compound; symmetry; experimental value; method; result
La6RuSb2; P-62m; -; r2SCAN+rVV10; formation energy from the elements -0.79 eV per atom
Ba3ZnSb2O9; P63/mmc; -; r2SCAN; "basal-plane hole effective mass 2.0 m_e; effective hole mass along the crystallographic c axis 3.5 m_e"
Ti3NbFe8; R3m; -; r2SCAN + SOC; "MCA constant 0.16 MJ/m³; MAE 0.020 meV per magnetic atom; anisotropy field Ba 0.40 T; magnetic hardness parameter 0.44; theoretical (BH)_max 197 kJ/m³; magnetization due to electron spin 1.02 T"
ZnCo2O4; Fd-3m; -; r2SCAN+U; "principal EFG component Vzz at the Zn site 0.00 ×10²¹ V/m²; principal EFG component Vzz at the Co site -0.29 ×10²¹ V/m²; EFG asymmetry parameter η at the Co site 0.00; Co quadrupolar coupling constant CQ (absolute value) 2.97 MHz; highest pure quadrupole resonance frequency of cobalt 0.636 MHz; principal EFG component Vzz at the O site 0.183 ×10²¹ V/m²"
Mg7PtGe2; P3m1; -; r2SCAN; mean interband ε″ (800–2500 nm) 17
MgCoF4; I41md; -; r2SCAN+U shifted to the HSE06 gap; "ordinary refractive index at 589 nm 1.46; refractive index at 589 nm for light polarized along c 1.48"
Ti6CTe; R-3m; -; r2SCAN; "dip position in the reflection spectrum 720 nm; dip reflectivity R_dip 53 %"
GaAlO3; Pna21; GaAlO3 (alloy, R-3c): band gap 6.45 eV (film, XPS energy-loss onset); HSE06; "calculated Eg (direct) 5.45 eV; calculated fundamental gap including spin–orbit effects 5.45 eV"